Simulation summary

Task: estimate the the study of a defect (r2SCAN, against HSE06's band edges) result for interstitial H in monoclinic BaBiO3 [C2/m].
Answer: defect formation energy at mid-gap under the most favorable growth conditions 0.78 eV

Task: estimate the r²SCAN result for a (111)-oriented surface of Ni$_{13}$Si$_{3}$ [Im$\bar{3}$m].
Answer: surface formation energy 2.03 J m-2

Q: What does the study of adsorption in HSE06+D4 (starting from r2SCAN's structures) give for the (010) surface of YPbSnGe [Cmcm]?
A: The ΔE$_{ads}$ of O (HSE06-D4) is 1.35 eV.

Task: estimate the r²SCAN result for spinel HgAl$_{2}$S$_{4}$.
Answer: atomic volume 19.6 Å^3/atom
Experimentally, HgAl2S4 (I-4) has a volume of 22.07 Å³/atom (diffraction).

Task: estimate the r2SCAN+D4 result for ThHf2Se6 [P-31m].
Answer: net magnetic moment μ 0.00 μB/atom

Q: What does r²SCAN give for NiPtO$_{2}$ [R$\bar{3}$m]?
A: The enthalpy of formation is -0.92 eV/atom.

Q: What does HSE give for Nb$_{2}$MoO$_{6}$(SO$_{4}$)$_{2}$ [R$\bar{3}$]?
A: The calculated VBM–CBM gap is 2.76 eV.

Q: What does HSE06+D3 give for Sn3WTe5 [Pc]?
A: The enthalpy of formation is -0.21 eV/atom.

Q: What does r²SCAN give for the (041) surface of SmCo2RuB2 [Cmmm]?
A: The WF is 3.71 eV.

Task: estimate the r2SCAN+DMFT at 600 K with a fixed double counting result for Co$_{3}$RuAl$_{4}$ [R$\bar{3}$m] (double counting: fixed, kelvin: 600, wavelength: 633).
Answer: band gap in the paramagnetic state (DMFT optics) 0.0 eV, DMFT reflectance at 633 nm 53 %, α(633 nm) from DMFT 60.3 per μm, DMFT optical spectral weight below 0.5 eV relative to band theory 89 %, DMFT-calculated solar-weighted absorptance of the optically smooth metal 46 % and light transmittance τ$_{v}$ (metal film, thickness 10 nm, DMFT) 30 %

Q: What does DD-r2SCANH with spin-orbit coupling give for zinc pyroarsenate (Zn$_{2}$As$_{2}$O$_{7}$) [P2$_{1}$/c]?
A: The DD-r2SCANH minimum direct gap minus fundamental gap is 0.28 eV.

Task: estimate the r2SCAN+rVV10 result for KScTe$_{2}$ [R$\bar{3}$m].
Answer: mass density 4.40 g/cc, energy above the convex hull of competing phases -84 meV/atom and cohesive energy E$_{c}$ 4.01 eV/atom

Q: What does r²SCAN give for a (010)-oriented surface of K$_{15}$CuSi$_{16}$O$_{16}$N$_{16}$ [P1]?
A: The surface formation energy is 0.20 J m-2.

Q: What does the study of doping limits (r2SCAN, against HSE06's band edges) give for GeSi [P3112]?
A: The p-type pinning energy relative to the VBM is -0.44 eV, the n-type pinning energy below the CBM is -0.70 eV and the larger of the n-type and p-type doping limits is -0.44 eV.

Task: estimate the r²SCAN result for RbNa2Cu3P2 [R-3m].
Answer: high-frequency dielectric constant ε$_{∞}$ (r2SCAN) 9.53

Q: What does GGA-PBEsol give for Mo3Sb [Pm-3n]?
A: The net magnetic moment μ is 0.00 μB/atom.